Simulation summary

| formula | symmetry | case | theory | average volume per atom [Å^3/atom] | lab value |
|---|---|---|---|---|---|
| CaLa2CoBi | Imma | -1% biaxial strain in the (001) plane | SevenNet-l3i5 (machine-learned potential) | 31.1 | - |
| CdPbSeTe | P4/nmm | at 3 GPa | r²SCAN | 27.9 | - |
| BeAg2SnSe4 | I-42m | +1% biaxial strain in the (001) plane | PBEsol | 24.0 | - |
| CuAu-type NbIr | - | -1% uniaxial strain along [001] | SCAN | 15.4 | unstrained NbIr (P4/mmm): volume = 15.68 Å³/atom (diffraction) |
| GaAl5As6 | Pmm2 | +1.2% biaxial strain in the (001) plane | PBEsol | 23.2 | - |
| Cl | C2/m | - | HSE06+D3 | 32.7 | Cl (Cmce): volume = 29.05 Å³/atom (diffraction) |
| Ti3MoCo4 | R-3m | - | EAM (force field) | 14.0 | - |
| MgCo2BiO6 | R3 | at 4 GPa | r²SCAN | 9.9 | - |